Computed values

C10H10Cl10Cu3N2 (P-1)
functional: r²SCAN+rVV10
calculated band gap: 1.16 eV

Ba2AuGa5 (Cmcm)
functional: r²SCAN
resistivity times mean free path along worst axis: 59.5 ×10⁻¹⁶ Ω m²

Ca2ZnIn2 (C2/m)
functional: r²SCAN
mean Bader basin volume (Ca): 16.1 Å³
mean Bader basin volume (Zn): 24.9 Å³
mean Bader basin volume (In): 38.1 Å³

O3-NaRhO2 (R-3m)
functional: r²SCAN+SOC
r2SCAN gap with the coupling: 1.72 eV
observed: band gap = 1.8 eV (298 K, UV-vis diffuse reflectance)

GdNbO4 (C2/c)
functional: r²SCAN
electrons per atom (filled shells, Gd 5d): 1.1
band centre from the valence band top (filled shells, Gd 5d): -2.82 eV
electrons per atom (filled shells, Gd 4f): 7.1
band centre from the valence band top (filled shells, Gd 4f): -2.05 eV
electrons per atom (filled shells, Nb 4d): 2.6
band centre from the valence band top (filled shells, Nb 4d): -3.37 eV

Hf2ZrPt4Sb4 (I-42m)
functional: r²SCAN
field gradient Vzz (Hf): 1.14 ×10²¹ V/m²
field gradient's asymmetry (Hf): 0.00
quadrupole coupling size (Hf): 92.7 MHz
highest NQR line (Hf): 19.9 MHz
field gradient Vzz (Zr): -2.51 ×10²¹ V/m²
field gradient's asymmetry (Zr): 0.00

Ho3GaO6 (Cmc21)
functional: r²SCAN
bulk over shear modulus: 2.22
longitudinal sound speed: 5.50 km/s
transverse sound speed: 2.92 km/s
mean sound speed: 3.26 km/s
Debye temperature: 413 K
minimum lattice thermal conductivity: 1.1 W/(m K)

K2Zr(BO3)2 (R-3m)
functional: r²SCAN
electrons per atom (filled shells, O 2p): 5.0
band centre from the valence band top (filled shells, O 2p): -2.91 eV

ZnCoFe4O8 (R3m)
functional: r²SCAN+U shifted to the HSE06 gap
calculated onset above band gap: 0.84 eV
onset of direct absorption at 10 per μm: 3.48 eV
direct absorption at 589 nm: 0.00 per μm
efficiency of an ideal solar cell 0.5 μm thick by direct absorption: 3.7 %

In3HfI7 (Cm)
functional: r²SCAN+rVV10
volume: 41.4 Å³ per atom

RbAcSe2 (R-3m)
functional: r²SCAN+rVV10
nearest neighbours (Ac–Se): 3.13 Å
nearest neighbours (Rb–Se): 3.49 Å

SrCaCu (Cmcm)
functional: r²SCAN
interband ε2 (3 eV): 3.4
interband ε2 (5 eV): 1.7